| crystal | symmetry | lab value | theory | volume per atom [Å3/atom] |
|---|---|---|---|---|
| MgMn3Te4 | P-4m2 | - | r2SCAN+rVV10 | 31.5 |
| LiGe2MoO6 | C2/c, no. 15 | - | r2SCAN+U | 11.6 |
| Ca8Pd5Au | I-4, no. 82 | - | r2SCAN meta-GGA | 25.0 |
| ScPd5Ge | P4/mmm, no. 123 | - | r2SCAN meta-GGA | 15.9 |
| K2BeCl4 | P21/m | - | r2SCAN+rVV10 | 25.1 |
| Rb3Ba2NpO6 | C2/m, no. 12 | - | r2SCAN+U | 20.4 |
| La2RhAl | Amm2, no. 38 | - | r2SCAN meta-GGA | 26.2 |
| BaFeRuP2 | I-4m2 | - | r2SCAN meta-GGA | 19.4 |
| C11H12F3NO2 | P21, no. 4 | - | r2SCAN+rVV10 | 9.6 |
| Cu2CrSe4 | I-42m, no. 121 | - | r2SCAN+rVV10 | 21.8 |
| CoAl6Ge2 | P-62m, no. 189 | - | r2SCAN meta-GGA | 15.8 |
| Na2UTi2S6 | C2/m, no. 12 | - | r2SCAN meta-GGA | 21.6 |
| LaMgIr2Ge2 | P-3m1, no. 164 | - | r2SCAN meta-GGA | 19.0 |
| CaAg3O4 | Pm-3n | - | r2SCAN meta-GGA | 13.4 |
| falottaite (MnC2O4·3H2O) | - | volume 10.60 Å³/atom (293 K, diffraction) | r2SCAN+U+rVV10 | 10.0 |
| BaRhAs2 | Fmm2 | - | r2SCAN meta-GGA | 24.3 |